Computed values

As measured, CuInSe2 (I-42d) has a band gap of 1.04 eV (chalcopyrite, single crystal, 300 K, spectroscopic ellipsometry), a band gap of 0.98 eV (chalcopyrite) and a density of 5.65 g/cm³ (chalcopyrite). chalcopyrite CuInSe2 was studied in HSE06+D3, where its theoretical least direct gap equals 0.93 eV, its theoretical band gap with spin-orbit coupling equals 0.84 eV, its density equals 5.88 g/cm³ and its energy above competing phases equals -54 meV/atom.
Within rev-vdW-DF2, ZrTaS4 [P2/m] is found to have a barrier to sliding of 3.14 meV/Å² and a barrier to sliding, at the harder gap if there are two of 3.14 meV/Å².
PbTeO3 [P4_1] was studied in r²SCAN+rVV10, where its formation energy equals -1.27 eV per atom.
Within r²SCAN, Sr14Sn3As12 [R3] is found to have a net magnetic moment of 0.00 μB per atom.
UNiCuSi2 [I-4m2] was studied in r²SCAN, where its net magnetic moment equals 0.00 μB per atom.
HfZr5C6 [C2/m] was studied in RPBE, where its adsorption energy of H by RPBE equals -0.47 eV, its adsorption energy of OH by RPBE equals 0.025 eV and its adsorption energy of H less that of OH by RPBE equals -0.49 eV.
Within DD-r²SCANH with spin-orbit coupling, Ti2SnO6 [P-31m] is found to have a theoretical band gap of 3.92 eV.
Within RPBE, FeIr7 (111) [Fm-3m] is found to have an adsorption energy of H by RPBE of -0.42 eV, an adsorption energy of O by RPBE of 0.46 eV and an adsorption energy of H less that of O by RPBE of -0.87 eV.
Within r²SCAN, the (210) surface of BaAuGa [P213] is found to have a work function of 3.09 eV.
Within r²SCAN+rVV10, LuCrB4 [Pbam] is found to have a theoretical band gap of 0.00 eV.
Mg2GaPN4 (110) [Pmn2_1] was studied in r²SCAN+rVV10, where its semilocal electron affinity equals 1.38 eV and its semilocal ionisation energy equals 4.51 eV.
PbSn4Te5 [I4/mmm] was studied in HSE, where its theoretical least direct gap equals 0.35 eV and its theoretical band gap with spin-orbit coupling equals 0.06 eV.
Experiment gives YCuO2 (phase not stated) an optical gap of 3.5 eV. Within HSE, 2H-YCuO2 is found to have a theoretical band gap of 3.95 eV.
Within the study of a defect (r²SCAN, against HSE06's band edges), interstitial P in inverse spinel Zn2SnO4 [Imma] is found to have a defect's formation energy in mid-gap, under the growth that favours it of 0.94 eV and an interstitial's formation energy in mid-gap, from its element of -1.01 eV.
Within HSE, scheelite-type SrZnF4 is found to have a net magnetic moment of 0.00 μB per atom.
Pd16N [Im-3m] was studied in r²SCAN, where its density equals 11.50 g/cm³, its cohesive energy equals 4.06 eV/atom and its states at Fermi level equals 1.234 per eV per atom.
CuCdVO4 [Cmcm] was studied in r²SCAN, where its density equals 5.53 g/cm³, its energy above competing phases equals 27 meV/atom and its cohesive energy equals 4.79 eV/atom.
Ni3Fe4(PO4)6 [P-1] was studied in r²SCAN+U, where its net magnetic moment equals 0.00 μB per atom.
Within r²SCAN, ScMg5Pd6 [P2/m] is found to have a formation energy of -0.76 eV per atom.
Ba3Ta2S7 [I4/mmm] was studied in r²SCAN+rVV10, where its theoretical band gap equals 0.00 eV.
LiY27B53 [P-6m2] was studied in GGA-PBEsol, where its formation energy equals -0.59 eV per atom.
CuV3O8 [C2/m] was studied in r²SCAN+rVV10, where its net magnetic moment equals 0.00 μB per atom.
The (010) surface of AgIr7N16 [P1] was studied in r²SCAN, where its surface energy equals 1.12 J/m².
ordered In0.5Ga0.5N [Pna2_1] was studied in r²SCAN+rVV10, where its bulk modulus equals 170 GPa.
Within r²SCAN+rVV10, Zr3Bi2Te [Cmcm] is found to have a formation energy of -0.70 eV per atom.
NdSc3Zr4O14 [R-3m] was studied in r²SCAN (remark: 4f moments left out), where its net magnetic moment equals 0.00 μB per atom.
TaNb4Ga3 [I4/mcm] was studied in r²SCAN, where its theoretical band gap equals 0.00 eV.
Within Boltzmann equation in r²SCAN+U, CaZn7Ni8O16 [R-3m] (temperature: 300) (remark: without scattering by spins) is found to have a mean lattice thermal conductivity at 300 K by the Boltzmann equation in r2SCAN+U of 7.18 W/(m K), a lattice thermal conductivity in its worst direction at 300 K by the Boltzmann equation in r2SCAN+U of 7.11 W/(m K) and a ratio of the best direction's lattice thermal conductivity to the worst's at 300 K by the Boltzmann equation in r2SCAN+U of 1.03.
Within a learned potential, on slabs that it relaxed and DFT didn't, CaCu5-type YCo5 is found to have a mean surface energy of the equilibrium shape, from slabs that a learned potential relaxed and DFT didn't of 2.27 J/m², a share of the equilibrium shape on its main form of face, from slabs that a learned potential relaxed and DFT didn't of 24 %, a flatness of the equilibrium shape, from slabs that a learned potential relaxed and DFT didn't of 1, an elongation of the equilibrium shape, from slabs that a learned potential relaxed and DFT didn't of 1.103 and a sphericity of the equilibrium shape, from slabs that a learned potential relaxed and DFT didn't of 0.98.
Within r²SCAN, NaZr4Te2Se6 [C2/m] is found to have a density of 4.89 g/cm³, an energy above competing phases of 8 meV/atom, a cohesive energy of 4.81 eV/atom and a states at Fermi level of 0.38 per eV per atom.
PrRhI [P4/nmm] was studied in r²SCAN+D4, where its shear modulus equals 14 GPa and its Young's modulus equals 36 GPa.
The (010) surface of YSe2 [Immm] was studied in r²SCAN+rVV10, where its surface energy equals 0.50 J/m².